{"formula": "V₂GaC", "sg": "P6₃/mmc, hexagonal", "case": "iridium replacing gallium, doped with 12.5% iridium", "xc": "HSE06", "electronic density of states near the Fermi level (within about 0.4 eV) [states/eV per atom]": 0.373}
{"formula": "VSe₂", "sg": "P-6m2, hexagonal", "xc": "r2SCAN+D3(BJ)", "lattice parameter a [Å]": 3.331, "unit-cell edge length c [Å]": 25.35, "density [g/cm³]": 5.697, "average nearest-neighbour interatomic distance [Å]": 2.488, "average interlayer spacing [Å]": 6.338}
{"formula": "Ca4AsP7", "sg": "Cm", "xc": "HSE06", "theoretical band-gap energy [eV]": 0.00}
{"formula": "Sn₃O₄", "sg": "P2₁/c, monoclinic", "case": "platinum replacing tin (6-fold site), site fraction 1/12", "xc": "rVV10", "energy of substitution [eV]": 3.54}
{"formula": "CaMg4Ag2", "sg": "P42/mnm", "xc": "PBEsol", "K0 [GPa]": 46}
{"formula": "Ga₂Al₂P₃As", "sg": "Cmm2, orthorhombic", "case": "neutral antisite phosphorus on the arsenic sublattice, 32 atoms per supercell", "xc": "r2SCAN", "theoretical maximum gap around the Fermi energy [eV]": 1.712, "theoretical ε(lowest unoccupied) − ε(highest occupied) [eV]": 1.712}
{"formula": "MgSn₄Te₅", "sg": "C2/m, monoclinic", "case": "neutral tellurium-site vacancy (site 1 of 3), 30 atoms per supercell", "xc": "r2SCAN+rVV10+SOC", "theoretical ε(lowest unoccupied) − ε(highest occupied) [eV]": 0.076}
{"formula": "kusachiite (Bi₂CuO₄)", "xc": "r2SCAN+D4", "remark": "not the ground state", "largest atomic spin magnetic moment [μ_B]": 0.632, "measured": "ordered moment = 0.85 μB (for Cu, by neutron diffraction)"}